Simulation summary

With r2SCAN+D3(BJ)-ATM, we obtain for Ba₂RuInO₆ (space group Fm3̄m, cubic) (ε_biax = +1.5% in the (111) plane) (remark: not the ground state) a cell volume per atom of 14.0 A^3/atom. Experimentally, unstrained Ba2RuInO6 (P-3m1) has a volume of 14.34 Å³/atom (diffraction).
Calculations on Y₂ZrP₃ (space group Fmmm, orthorhombic) with GGA-PBEsol (remark: doubtful: it relaxed to a cell whose proportions differ from the given one's by over 8%) yield a cell volume per atom of 20.4 A^3/atom.